Computed values

AlB3N4 in Pmm2, at a pressure of 4 GPa
functional: GFN1-xTB (tight binding)
volume: 10 Å³/atom

rhodochrosite (MnCO3) in R-3c, (10-10) biaxial strain, ε_∥ = -1.5%, ε_⊥ = 0
functional: r2SCAN
magnetic moment: 0.0 μB/atom

InAlSb2 in P3m1, biaxial ε_∥ = -1.5%, (0001) plane
functional: LDA
calculated smallest direct gap: 0.350 eV

NaS in Pm-3m, at a pressure of 6 GPa
functional: LDA
volume: 16 Å³/atom
experiment: NaS (R-3m) at ambient pressure: volume = 26.23 Å³/atom (diffraction)

ScGaN2 in P-4m2
functional: PBE
electron effective mass: 0.31 m_e

In6Se5S, sheet
functional: r2SCAN
electron effective mass: 0.21 m_e

LaAlO3 in P3m1
functional: WC
remark: doubtful: it relaxed to a cell whose proportions differ from the given one's by over 8%
volume: 13 Å³/atom
experiment: LaAlO3 (Pm-3m): volume = 11.08 Å³/atom (diffraction)

PtRuNi2Si4 in Pm, biaxial ε_∥ = +0.8%, (001) plane
functional: r2SCAN
volume: 13 Å³/atom

TiSi in Cmmm, -4.5% biaxial strain in the (001) plane, other dimensions held
functional: optB88-vdW
density of states within about 0.2 eV of the Fermi level: 0.517 states/eV per atom
energy relative to the unstrained cell: 55.01 meV/atom
mean in-plane stress, positive in tension: -14.90 GPa

Ni3O4 in Fd-3m, biaxial ε_∥ = +3%, (001) plane
functional: PET-OMat-S (machine-learned potential)
lowest optical phonon at the zone centre (negative if imaginary): 73.53 cm⁻¹

Pt4PbBi2Sb in Pmm2, (001) biaxial strain, ε_∥ = +3%, ε_⊥ = 0
functional: SevenNet-l3i5 (machine-learned potential)
energy relative to the unstrained cell: 25.91 meV/atom
mean in-plane stress, positive in tension: 5.473 GPa

ZrTi5C2N2 in C2
functional: r2SCAN
density: 5.224 g/cm³
mean distance to the nearest neighbour: 2.112 Å
lattice constant a: 9.175 Å
lattice constant b: 5.355 Å
lattice constant c: 5.882 Å
β of the conventional cell: 122.7 °

Ga4N in Pm-3m
functional: PBEsol
density: 6.176 g/cm³
mean distance to the nearest neighbour: 2.321 Å
lattice constant a: 4.286 Å
mean distance from the Ga site to its first shell of neighbours: 2.735 Å

Ga3AlP3Sb in Pmm2
functional: r²SCAN+D3(BJ)
remark: doubtful
electron effective mass: 0.33 m_e

Sn2Si3 in Imm2, fixed Ge2Si3 cell
functional: r2SCAN
mean distance to the nearest neighbour: 2.358 Å
mean distance from the Sn site to its 4 nearest neighbours: 2.471 Å

Li2TaNbO6 in C2, -0.5% axial strain in the [001] direction
functional: PBEsol
volume: 12 Å³/atom